Crystal	Space group	System	Functional	Remark	Result	expt.
AlB2	P6/mmm	+1% uniaxial strain along [0001], other dimensions held	PBEsol	without LO-TO splitting	top optical phonon 988 cm⁻¹	unstrained AlB2 (hexagonal AlB2-type, P6/mmm): highest zone-centre phonon 980 cm⁻¹ (Raman scattering)
HgZnCdSe3	Cc	-1% [010] uniaxial strain	PET-OMat-S (machine-learned potential)	-	volume 27.8 Å³ per atom	-
RbLaTl2I6	R3	-	r²SCAN	-	energy of formation -1.49 eV per atom	-
ordered GaTe0.5S0.5	C2/m	-	SCAN+rVV10	-	calculated band gap 0.89 eV	-
CaZn2P	Cm	-	r²SCAN	doubtful	density of states within about 0.2 eV of the Fermi level 0.291 states/eV per atom; mean Fermi velocity 5.892 10⁵ m/s; shear modulus (Hill average) 14.88 GPa; Young's modulus (Hill average) 41.37 GPa; Drude plasma energy (mean over directions) 3.890 eV; resistivity times mean free path, ρλ (mean over directions) 22.49 10⁻¹⁶ Ω m²	-
Rb4CsH5	R-3m	-	PBEsol	-	bulk modulus 12 GPa	-
ordered CdS0.75Se0.25	I4/mmm	uniaxial ε_[100] = +2%, ε⊥ = 0	r²SCAN	without LO-TO splitting	top optical phonon 248 cm⁻¹	-
Zr2N2Se	P63/mmc	at a pressure of 8 GPa	HSE06	-	calculated band gap 1.14 eV	-
Pb3SeTe2	Immm	-	rev-vdW-DF2	-	lowest optical phonon at the zone centre (negative if imaginary) -37.62 cm⁻¹	-
Co2NiAl3	P4/mmm	on the lattice of Co2PtAl3	PBEsol	-	lowest optical phonon at the zone centre (negative if imaginary) 127.4 cm⁻¹	-
D022 VAl3	I4/mmm	-1.6% uniaxial strain along [100]	PBEsol	-	density of states within about 0.2 eV of the Fermi level 0.249 states/eV per atom; mean Fermi velocity 2.030 10⁵ m/s; energy relative to the unstrained cell 2.212 meV/atom; uniaxial stress, positive in tension -3.057 GPa	-
Ge6S5Te	C2/m	-	r²SCAN	-	volume 21.4 Å³ per atom	-
NaMgZnBO3Br2	R3	-	mBEEF	-	energy of formation -2.20 eV per atom	-
Ca2ScBiO6	R-3	-	DD-RSH-CAM	-	calculated smallest direct gap 5.300 eV	-
Mg3Zn3S4Te2	P3m1	-	HISS	-	calculated band gap 1.48 eV	-
NbP2	C2/m	uniaxial ε_[010] = +3.6%, ε⊥ = 0	r²SCAN	-	energy relative to the unstrained cell 16.49 meV/atom; uniaxial stress, positive in tension 8.625 GPa	-
Ru2AuAl3	P4/mmm	-	PET-OMat-S (machine-learned potential)	-	energy of formation -0.64 eV per atom	-
Si2CGe	Pmm2	-0.75% [010] uniaxial strain	optB86b-vdW	-	density of states within about 0.2 eV of the Fermi level 0.097 states/eV per atom; energy relative to the unstrained cell 0.386 meV/atom; uniaxial stress, positive in tension -1.227 GPa	-
Zr3Ti6CN2	C2/m	under biaxial strain of +2.4% in the (001) plane	HSE06	-	volume 15.8 Å³ per atom	-
ZrTiPt	P4/nmm	-	PBEsol	-	bulk modulus 161 GPa	-
Fe2As2O7	C2/m	-	rMS-RPBEl	-	density of states within about 0.4 eV of the Fermi level 0.196 states/eV per atom; spin polarisation near the Fermi level -93.37 %; largest spin moment on one atom 3.671 μB	-
TaPd2Pt	P4/mmm	-	MACE-MPA-0 (machine-learned potential)	-	bulk modulus 207 GPa	-
CaFeOSe	P21	-	PBEsol	-	bulk modulus 66 GPa	-
HfMoGe	Pnma	-	WC	-	density of states within about 0.4 eV of the Fermi level 0.468 states/eV per atom	-
LaAlS2	P21/m	-	r²SCAN	-	static permittivity 33.9	-
PtRhCuAl3	Pmm2	-	r²SCAN	-	density 7.571 g/cm³; mean distance to the nearest neighbour 2.466 Å; lattice constant a 3.994 Å; lattice constant b 3.995 Å; lattice constant c 6.082 Å; mean distance from the Rh site to its 10 nearest neighbours 2.758 Å	-
MgScIrPt	F-43m	-	r²SCAN	-	mean Fermi velocity 4.704 10⁵ m/s; Drude plasma energy (mean over directions) 3.600 eV; resistivity times mean free path, ρλ (mean over directions) 25.39 10⁻¹⁶ Ω m²	-
NbV5	C2/m	-	PBEsol	-	density of states within about 0.4 eV of the Fermi level 1.556 states/eV per atom	-
ZrPt2SSe5	P3m1	-	optB88-vdW	without LO-TO splitting	top optical phonon 303 cm⁻¹	-
ScPd2Ag	P4/mmm	-	PBEsol	-	volume 15.8 Å³ per atom	-
ordered Ga0.4Al0.6P	Cm	keeping the Ga2Al3As5 lattice	HSE06	-	calculated band gap 2.47 eV	-
Ti2WSi2	P4/mbm	-	HSE06	-	volume 14.5 Å³ per atom	-